| formula | space group | theory | remark | net spin moment [μB/atom] | measured |
|---|---|---|---|---|---|
| tetragonal PaCaLi2F8 | I-4 | r²SCAN+rVV10 | the magnetic order is undecided | 0.1 | - |
| tetragonal VMn2F6 | P4_2/mnm | r²SCAN+U | - | 0.0 | - |
| tetragonal Nb4KO5F | P4/mmm | r²SCAN | - | 0.0 | - |
| monoclinic NiBi2S4 | C2/m | r²SCAN+rVV10 | - | 0.0 | - |
| α-AlCaF5 | - | r²SCAN | - | 0.0 | - |
| rhombohedral CoMo6Ti | R-3m | r²SCAN | - | 0.2 | - |
| monoclinic MgHBO2 | C2 | r²SCAN+rVV10 | - | 0.0 | - |
| monoclinic Ga4FeLiO8 | P2/m | r²SCAN+U | - | 0.0 | - |
| orthorhombic PtNi2O4 | Imma | r²SCAN+U | - | 0.0 | - |
| monoclinic CoBiYS5 | P2_1 | r²SCAN+rVV10 | the magnetic order is undecided | 0.1 | - |
| FeCr3N8 | P-6m2 | r²SCAN | the magnetic order is undecided | 0.0 | - |
| NiGaSe2 | I-42d | rev-vdW-DF2 | the magnetic order is undecided | 0.1 | - |
| TaWO5 | P21/m | r²SCAN+U | the magnetic order is undecided | 0.1 | - |
| tetragonal SnO2 | I4/m | r²SCAN+U+rVV10 | - | 0.0 | - |
| monoclinic Al9Mn3Lu2Ca4 | C2 | r²SCAN | - | 0.0 | - |
| SrCO3 | P-62m | r²SCAN | - | 0.0 | - |
| orthorhombic RhTlO3 | Cmcm | r²SCAN | - | 0.0 | - |
| monoclinic NbTiAgO5 | Cm | r²SCAN | - | 0.0 | - |
| tetragonal FeNdTe3 | P4/nmm | HSE06+D3 | 4f moments left out | 0.0 | - |
| tetragonal Ti25MnO52 | I-4 | r²SCAN+U | the magnetic order is undecided | 0.0 | - |
| tetragonal Ba5CAs2 | I4_1/a | r²SCAN | the magnetic order is undecided | 0.3 | - |
| tetragonal FeRbSiO4 | I-4 | r²SCAN+U | - | 0.0 | - |
| hexagonal RuHfZnO6 | P6_322 | r²SCAN | - | 0.2 | - |
| orthorhombic FeMnZr | Imma | r²SCAN | - | 1.2 | - |
| tetragonal CoFe4B2P | I4/mcm | r²SCAN | - | 1.2 | CoFe4B2P (alloy, tetragonal Cr5B3 type, I4/mcm): saturation moment per atom = 0.8387 μB (5 K, SQUID magnetometry) |
| RbFe3O5 | Fm-3 | r²SCAN+U | - | 0.0 | - |
| trigonal In5Sb6 | P-3m1 | r²SCAN+rVV10 | - | 0.0 | - |
| monoclinic Cr2BiI3 | C2/m | r²SCAN+rVV10 | - | 0.0 | - |
| LiBaLaTeO6 | R3 | r²SCAN+rVV10 | - | 0.0 | - |
| orthorhombic AlBiO3 | Pna2_1 | r²SCAN | - | 0.0 | - |
| Co3O2(BO3) | Pbam | r²SCAN+U | - | 0.3 | - |
| YNbF6 | P-1 | r²SCAN | - | 0.0 | - |